DFT results

Task: estimate the DFT-PBEsol result for PtCaP [P6$_3$/mmc, no. 194].
Answer: DOS within ~0.2 eV of E$_F$ 0.490 states/eV per atom, G$_H$ 38.98 GPa, Young's modulus (Voigt–Reuss–Hill average) 103.6 GPa, elastic stiffness coefficient c$_{11}$ 212.6 GPa, elastic stiffness coefficient c$_{12}$ 141.0 GPa and elastic stiffness coefficient c$_{13}$ 49.11 GPa

Q: What does DFT-PBEsol give for a (110) film of InSb (about 8 Å thick, with As for the outermost Sb)?
A: The DOS within ~0.2 eV of E$_F$ is 1.021 states/eV per atom.

Q: What does DFT-r2SCAN give for the (100) surface of Mg4CuZn [I422] (16.4 Å film) (remark: doubtful)?
A: The DOS within ~0.2 eV of E$_F$ is 0.404 states/eV per atom.

Q: What does DFT-PBEsol give for the (110) surface plane of PtMoVTi [F$\bar{4}$3m, no. 216] (4.3 Å thick)?
A: The DOS within ~0.2 eV of E$_F$ is 1.086 states/eV per atom.

Q: What does rev-vdW-DF2 give for the (11$\bar{2}$0) surface plane of BiInAu [P6$_3$mc, no. 186] (9.0 Å thick)?
A: The DOS within ~0.2 eV of E$_F$ is 0.358 states/eV per atom.

Task: estimate the DFT-HSE06 result for a (110)-oriented film of Cu$_4$NiPd (around 9 angstroms thick, outermost copper swapped out for silver) (remark: doubtful).
Answer: DOS within ~0.2 eV of E$_F$ 0.280 states/eV per atom

Task: estimate the DFT (LDA) result for Al$_4$CuNi$_2$ [Amm2, no. 38].
Answer: DOS within ~0.2 eV of E$_F$ 0.356 states/eV per atom

Q: What does r²SCAN+SOC give for the (101) surface of RuPt5 [P4/mmm] (8.0 Å film)?
A: The DOS within ~0.2 eV of E$_F$ is 1.401 states/eV per atom.

Task: estimate the r²SCAN+SOC result for the (11$\bar{2}$0) surface plane of CuAuY$_2$Si$_2$ [P$\bar{6}$m2, no. 187] (6.3 Å thick).
Answer: DOS within ~0.2 eV of E$_F$ 0.629 states/eV per atom

Task: estimate the mBEEF result for the (10$\bar{1}$1) surface plane of AlB2-type vanadium diboride (15.6 Å thick).
Answer: DOS within ~0.2 eV of E$_F$ 0.362 states/eV per atom

Task: estimate the DFT-r2SCAN result for the (100) surface plane of InTa$_2$Se$_2$S$_2$ [Imm2, no. 44] (8.5 Å thick).
Answer: DOS within ~0.2 eV of E$_F$ 0.331 states/eV per atom

Q: What does MS-PBEl give for tetragonal Al₃CePd?
A: The DOS within ~0.2 eV of E$_F$ is 1.306 states/eV per atom.

Q: What does vdW-DF-C09 give for Al$_3$Ga$_2$ [R$\bar{3}$m, no. 166]?
A: The DOS within ~0.2 eV of E$_F$ is 0.381 states/eV per atom.

Task: estimate the DFT-PBEsol result for the (101) surface plane of Ga$_4$Co$_5$Ge [P4/mmm, no. 123] (11.1 Å thick).
Answer: DOS within ~0.2 eV of E$_F$ 0.668 states/eV per atom, spin polarization near the Fermi level -5.18 % and maximum local spin moment 1.264 μB

Q: What does DFT-PBEsol give for the (110) surface plane of NiCo$_2$Fe$_3$ [P4mm, no. 99] (5.2 Å thick)?
A: The DOS within ~0.2 eV of E$_F$ is 1.139 states/eV per atom, the spin polarization near the Fermi level is -67.51 % and the maximum local spin moment is 2.931 μB.

Task: estimate the r²SCAN+SOC result for the (100) surface plane of Ga$_2$Sc$_2$La [I4/mmm, no. 139] (6.6 Å thick).
Answer: DOS within ~0.2 eV of E$_F$ 1.307 states/eV per atom

Task: estimate the DFT-HSE06 result for a (001)-oriented film of VHfO$_4$ (~10 Å thick ({110} of the parent tetragonal lattice), outermost O replaced by Se) (remark: doubtful).
Answer: DOS within ~0.2 eV of E$_F$ 0.034 states/eV per atom and spin polarization near the Fermi level 37.02 %

Task: estimate the DFT-r2SCAN result for a (110)-oriented film of Al$_2$CoIr (around 10 angstroms thick, outermost aluminum swapped out for germanium).
Answer: DOS within ~0.2 eV of E$_F$ 0.303 states/eV per atom

Task: estimate the DFT-HSE06 result for the (010) surface plane of Mo$_2$TaTi [Cmcm, no. 63] (8.9 Å thick).
Answer: DOS within ~0.2 eV of E$_F$ 0.816 states/eV per atom

Q: What does DFT-r2SCAN give for the (100) surface plane of AlCuAg [P2$_1$/m, no. 11] (8.2 Å thick)?
A: The DOS within ~0.2 eV of E$_F$ is 0.298 states/eV per atom.

Q: What does r²SCAN+SOC give for the (100) surface plane of NiW$_2$P$_3$ [C2/m, no. 12] (12.1 Å thick)?
A: The DOS within ~0.2 eV of E$_F$ is 0.540 states/eV per atom.

Q: What does DFT-HSE06 give for the (11$\bar{2}$0) surface plane of Ga$_2$Au$_2$HfLa [P$\bar{6}$m2, no. 187] (4.4 Å thick)?
A: The DOS within ~0.2 eV of E$_F$ is 0.914 states/eV per atom.

Q: What does HISS give for the (101) surface of CaY2Zn2 [P4/mbm] (11.8 Å film)?
A: The DOS within ~0.2 eV of E$_F$ is 0.809 states/eV per atom.

As measured, Ni (Fm-3m) has an ordered moment of 0.6 μB (for Ni, reduced to saturation at 0 K).
Task: estimate the DFT-r2SCAN result for hcp nickel [P6$_3$/mmc, no. 194].
Answer: DOS within ~0.2 eV of E$_F$ 1.681 states/eV per atom, average Fermi velocity 2.374 10⁵ m/s, spin polarization near the Fermi level -82.61 % and maximum local spin moment 0.771 μB